Calculated properties

compound & symmetry & theory & mean atomic volume [Å3/atom] & lab value \\
\hline
B$_4$CrSc & Cmmm & r2SCAN & 9.0 & - \\
Tc$_2$Th & P6$_3$/mmc & r2SCAN & 19.3 & - \\
AlGa$_2$Ni$_3$ & P6/mmm & r2SCAN & 13.8 & - \\
HgI$_2$O$_6$ & P2$_1$/c & r2SCAN+D4 & 14.7 & HgI2O6 (P21): volume 15.72 Å³/atom (diffraction) \\
HPbSrTl$_5$ & P4/nmm & r2SCAN+rVV10 & 27.3 & - \\
BiIY$_2$ & P4/mmm & r2SCAN & 30.6 & - \\
In2TaSe2 & R3m & rev-vdW-DF2 & 24.5 & - \\
BaCu$_2$Ge$_2$ & I4/mmm & PBEsol & 19.4 & - \\
BaNi$_2$O$_6$Sr & P$\bar{6}$m2 & r2SCAN+U+rVV10 & 12.4 & - \\
Ge$_2$LaNiSi & Imm2 & r2SCAN & 18.2 & - \\
AlOs$_2$Zr & Fm$\bar{3}$m & PBE & 15.8 & - \\
gamma-SnF2 & P41212 & r2SCAN & 18.3 & SnF2 (P212121): volume 18.11 Å³/atom (diffraction) \\
CdCs$_4$P$_2$ & C2/m & r2SCAN+rVV10 & 43.7 & - \\
CdF$_6$Ni & P312 & r2SCAN+U & 12.4 & - \\
TcAl2 & I4/mmm & r2SCAN & 14.3 & - \\
Ge$_3$Hf$_3$ReW$_2$ & Amm2 & r2SCAN & 16.8 & - \\
Zr2NSe2 & R-3m & r2SCAN & 19.6 & - \\
SnTa2Se4 & R-3m & r2SCAN+rVV10 & 22.8 & - \\
BCsF$_4$ & P4/nbm & r2SCAN & 17.8 & BCsF4 (Pnma): volume 18.14 Å³/atom (diffraction) \\
CsCd2 & P4/nmm & r2SCAN & 40.0 & - \\
B$_2$LaN$_3$ & P$\bar{6}$2m & r2SCAN & 11.5 & - \\
RbTaO2Cl2 & P4/mmm & r2SCAN+rVV10 & 21.2 & - \\
SbSe$_2$Tl & C2/c & r2SCAN & 31.2 & SbSe2Tl (Cmmm): volume 28.21 Å³/atom (diffraction) \\
ScIr2B2 & P31 & r2SCAN & 11.9 & - \\
Ca$_2$O$_3$Tl$_2$ & R$\bar{3}$m & HSE06 & 18.2 & - \\
ScTe$_2$Zr & P$\bar{6}$m2 & PBEsol & 23.8 & - \\
Pb2Bi2O4S & C2/m & PBE & 20.7 & - \\
Ge$_4$KY & R$\bar{3}$m & PBEsol & 24.8 & - \\
Ga$_6$ScTh$_2$ & P6/mmm & r2SCAN & 21.2 & - \\
B$_2$Nb$_3$Ru$_5$ & P4/mbm & r2SCAN & 13.3 & - \\
F$_6$SSiSn$_2$ & P1 & r2SCAN+rVV10 & 16.7 & - \\
Ga$_2$Nb$_5$ScSi$_2$ & Amm2 & r2SCAN & 16.7 & - \\